{"compound": "BeCdSSe", "space_group": "Pmn2₁", "system": "under biaxial strain of +0.8% in the (001) plane", "method": "SevenNet-0 (machine-learned potential)", "volume per atom [Å^3/atom]": 21.6}
{"compound": "Cs2PdF6", "space_group": "Fm-3m", "method": "PBEsol", "volume per atom [Å^3/atom]": 19.9, "lab value": "volume = 20.25 Å³/atom (diffraction)"}